Simulation summary

Calculations on chalcopyrite copper aluminium ditelluride (+1.6% uniaxial deformation along [100]) with HSE06 yield a volume of 28 Å³ per atom. Calculations on Cd1 Pb1 S1 Te1 [I-4m2] with r2SCAN+rVV10 (remark: doubtful: it includes the strain energy of another functional's geometry) yield a formation energy of -0.5 eV per atom. With r2SCAN, we obtain for Co6 Mo7 [R-3m] (+1.5% uniaxial deformation along [1-100]) a lattice constant c of 25.54 Å, a density of 10.10 g/cm³, a mean distance to the nearest neighbour of 2.456 Å, a shortest distance from Co to its first shell of neighbours of 2.320 Å, a longest distance from Co to its first shell of neighbours of 2.920 Å and a mean transverse strain of -0.470 %. With rVV10, we obtain for ordered Hf1.5Zr3Ti1.5FeSe2 [P31m] (pressure: 6 GPa) a calculated band gap of 0.0 eV. Calculations on S1 Sc4 [Cmce] with r2SCAN yield a volume of 23 Å³ per atom. With PBEsol0, we obtain for C20H17ClN2O4 [P1] a calculated smallest direct gap of 4.987 eV. With HSE06, we obtain for CuCdGe2As4 [I-4] (+2.4% biaxial strain in the (001) plane, other dimensions held) (remark: doubtful: the average over energy may be far from the value at the Fermi level itself, and can even change the other way) a density of states within about 0.2 eV of the Fermi level of 0.433 states/eV per atom. With MS-B86bl, we obtain for Sn2 Te3 [R-3m] (+3% (0001) biaxial strain) a calculated band gap of 0.0 eV. With PBEsol, we obtain for YNiIn [Pnma] a volume of 20 Å³ per atom. With PET-OMat-S (machine-learned potential), we obtain for Cu1 In1 Mn2 [F-43m] a formation energy of 0.2 eV per atom. Calculations on Co7 Cu1 Nb3 Ti1 [R3m] (-1.5% uniaxial deformation along [11-20]) with MACE-MPA-0 (machine-learned potential) yield an energy relative to the unstrained cell of 1.876 meV/atom and a uniaxial stress, positive in tension of -3.191 GPa. Calculations on Np1 Sn3 [P4/mmm] (+1.5% biaxial strain in (100), no Poisson relaxation) with LDA yield a net magnetic moment of 0.0 μB per atom. With r2SCAN, we obtain for Ca2MnSe3 [Cmcm] (spins ferromagnetic) a volume of 26 Å³ per atom. With HSE06, we obtain for Ga1 H1 Si1 Sr1 [P3m1] (-1.2% (10-10) biaxial strain) a volume of 18 Å³ per atom. When unstrained Ga1 H1 Si1 Sr1 (P3m1) is measured, the volume is 19.00 Å³/atom (diffraction). Calculations on F3 Ga1 V1 [Pm-3m] (+1% (001) biaxial strain) with r2SCAN0 yield a volume of 14 Å³ per atom. With PBEsol, we obtain for Co4 Rh4 W1 [Cm] (-1% (100) biaxial strain) a density of states within about 0.2 eV of the Fermi level of 1.354 states/eV per atom, a spin polarisation near the Fermi level of -25.93 %, a largest spin moment on one atom of 1.288 μB and a mean in-plane stress, positive in tension of -5.177 GPa.